Computed values

* ZrTiGe₂O₈ (I-4m2): r²SCAN+rVV10 (remark: doubtful) me* 3.71 mₑ
* Hf3TaSe7Te (P3m1), +3% uniaxial strain along [0001]: PBEsol mean density of states in a window of roughly ±0.4 eV centred on EF 0.286 states/eV per atom
* Ba3PtCrO6 (C2/c): PBE+U total magnetic moment per atom 0.00 μB per atom
* rhombohedral Al₄C₃: revPBE+D3(BJ) orientationally averaged effective hole mass (harmonic average) 0.755 mₑ
* wurtzite MgTe (P6₃mc), +2% [1-100] uniaxial strain: PBEsol computed energy band gap 2.32 eV; vs experiment: unstrained MgTe (β, wurtzite, P63mc): band gap 3.49 eV (direct)
* NiCoZnO₄ (Imma): PBE computed energy band gap 0.00 eV
* Ge3Si3N8 (R3), +2.25% biaxial strain in the (0001) plane: LDA strain energy 16.56 meV/atom, mean in-plane stress σ∥ (positive = tensile) 11.40 GPa
* Mo₂S₃Te, 2D sheet: r²SCAN (remark: doubtful) E_vac − E_VBM 5.15 eV
* Ta2NbC3 (I4/mmm): LDA mean density of states in a window of roughly ±0.2 eV centred on EF 0.289 states/eV per atom
* TiZnLi₂H₈ (P-1): PBEsol orientationally averaged effective hole mass (harmonic average) 1.244 mₑ
* HfSTe (P3m1), +1% [11-20] uniaxial strain: PBE+D3(BJ) mean lateral strain ε_lat -0.177 %
* Ge2SSe (Pmn21): HSE06@PBE computed energy band gap 1.24 eV; vs experiment: Ge2SSe (alloy, Pnma): band gap 1.38 eV (polarised absorption and photoreflectance)
* Ge3Sn (P63mc): PBE crystal density 5.195 g/cc, nearest-neighbor distance averaged over all atoms 2.556 angstrom, a-axis lattice constant 4.228 angstrom, c lattice constant 13.90 angstrom, avg. NN distance at the Sn site (4 neighbors) 2.641 angstrom
* Sn₃Ge₂SiN₈ (Pm), +0.75% [100] uniaxial strain: RPBE me* 0.20 mₑ
* rock-salt HfC (Fm-3m), at 20 GPa: MACE-MPA-0 (machine-learned potential) volume 11.8 Å³ per atom
* Ga₂Sc₂YN₅ (R3m), using the YSc₂In₂N₅ cell parameters: RPBE me* 0.50 mₑ
* Ag₂Sc (I4/mmm): PBEsol volume 18.0 Å³ per atom
* ZnMg₃Si₄As₈ (P1): PBEsol crystal density 3.841 g/cc, nearest-neighbor distance averaged over all atoms 2.403 angstrom, a-axis lattice constant 6.567 angstrom, lattice parameter b 6.828 angstrom, c lattice constant 8.196 angstrom, avg. NN distance at the As site (2 neighbors) 2.364 angstrom
* eta-carbide Co₃Mo₃C: PBE E_form -0.05 eV/atom
* Ca₂SrF₆ (P-3m1), biaxially strained by -1.2% in the (0001) plane: r²SCAN computed energy band gap 7.89 eV
* ZrPI, 2D sheet, +1% in-plane biaxial strain: HSE06@PBE (remark: doubtful) E_vac − E_VBM 6.87 eV
* Cd₂AsCl (R3m): PBE+D3(BJ) (remark: doubtful: the cell is unstable against strain in DFT) elastic stiffness c11 42.07 GPa, elastic stiffness c12 58.53 GPa, elastic stiffness c13 16.46 GPa, elastic stiffness c33 32.64 GPa, elastic stiffness c44 4.85 GPa
* ScInO₃ (R-3c): SevenNet-0 (machine-learned potential) (remark: without LO-TO splitting) highest Γ-point phonon frequency 599 cm^-1
* rock-salt TiN (Fm-3m): PBE mean density of states in a window of roughly ±0.2 eV centred on EF 0.429 states/eV per atom, average vF 6.964 10⁵ m/s
* Al₂Ga₃InP₂As₄ (P1), P1 atomic arrangement with 36% mixed pairs: HSE06 (remark: doubtful: it includes the strain energy of another functional's geometry) total energy minus that of the P1 configuration in which 50% of pairs are unlike 1.969 meV/atom
* SnGeN₂ (I-42d), 8 GPa: PBE volume 13.9 Å³ per atom
* BaAl2TiO6 (P4/mmm): MACE-MPA-0+D3(BJ) (machine-learned potential) GH 92.79 GPa, modulus of elasticity (Hill average) 238.1 GPa, elastic stiffness c11 304.5 GPa, elastic stiffness c12 156.5 GPa, elastic stiffness c13 100.6 GPa, elastic stiffness c33 324.2 GPa
* AlGaScN₃ (Imm2), biaxially strained by +2% in the (001) plane: LDA strain energy 12.17 meV/atom, mean in-plane stress σ∥ (positive = tensile) 10.54 GPa
* SnGeSe₂ (Pmn2₁), biaxially strained by -1.5% in the (010) plane: LDA volume 22.7 Å³ per atom
* NdNaS₂ (R-3m), biaxially strained by +1% in the (0001) plane: r²SCAN+D3(BJ)-ATM volume 24.1 Å³ per atom
* Al₃RhRu₅Ti₃ (P4mm), uniaxial strain ∥ [100]: +4.5%, transverse dimensions constant: PET-OMat-S (machine-learned potential) strain energy 27.25 meV/atom, uniaxial tensile stress (negative in compression) 13.01 GPa
* BiPd₂Mn₃Sb (Fd-3m): PBE volume 18.6 Å³ per atom